Computed values

Crystal	Symmetry	System	experiment	Theory	Mean atomic volume [Å^3/atom]
Cu2ZnSnSe4	I-42m	+1.6% strain applied along the [100] axis	unstrained Cu2ZnSnSe4 (I-42m): volume = 22.93 Å³/atom (diffraction)	r2SCAN meta-GGA	23
Sn7Si5	Cm	-	-	AM05	28
HfTe2	P-3m1	-	-	PBE+D3(BJ)	29
ordered In0.6Ga0.4P0.2Sb0.8	R3m	-	-	MACE-MPA-0 (machine-learned potential)	31